BEEF-vdW run on Na3AlF6 in P21/c finished: lattice constant a = 5.500 Å, lattice constant b = 5.708 Å, lattice constant c = 9.642 Å, cell angle β = 124.60 degrees; vs lab value: a = 5.392, b = 5.601, c = 7.756 Å (monoclinic alpha phase, powder, 5 K, P21/n setting, neutron diffraction, on the paper's own axes)
vdW-DF-cx run on hexagonal WB₄ in P6₃/mmc, hexagonal finished: lattice constant a = 2.948 Å, lattice constant c = 10.995 Å
MS2 run on rhombohedral CuSiO₃·H₂O in R-3, rhombohedral finished: lattice constant a = 14.610 Å, lattice constant c = 7.769 Å; vs lab value: a = 14.566, c = 7.778 Å (diffraction)
r2SCAN+D3 run on HgIn2S4 in Fd-3m finished: lattice constant a = 10.890 Å; vs lab value: a = 10.812 Å